DFT results

Li2Si (R-3m) by r²SCAN+rVV10 → net moment 0.00 μB/atom
La5AgTe4 (I4/m) by r2SCAN meta-GGA → net moment 0.00 μB/atom
Bi2GaSe4 (R-3m) by r²SCAN+rVV10 (remark: the magnetic order is undecided) → net moment 0.00 μB/atom
Y4CO3 (P2/c) by r2SCAN meta-GGA → net moment 0.00 μB/atom
ScTa5C5 (C2/m) by r2SCAN meta-GGA → net moment 0.00 μB/atom
Er2CoAl4Ge2 (I4/mmm) by r2SCAN meta-GGA (remark: 4f moments left out) → net moment 0.00 μB/atom
Cu16CoIn7O32 (P1) by r²SCAN+U → net moment 0.00 μB/atom
USb (Pm-3m) by r2SCAN meta-GGA → net moment 1.51 μB/atom
MnNi6Al (Fm-3m) by r2SCAN meta-GGA → net moment 0.78 μB/atom; vs experimental value: MnNi6Al (alloy, Pm-3m): saturation moment per atom = 0.4662 μB (vibrating sample magnetometer down to 4.2 K)
zinc orthostannate (P4122) by HSEsol → net moment 0.00 μB/atom
Ti8BN7 (Fm-3m) by r2SCAN meta-GGA → net moment 0.00 μB/atom
Co8(BO4)(PO4)3F4 (P1) by r²SCAN+U → net moment 0.00 μB/atom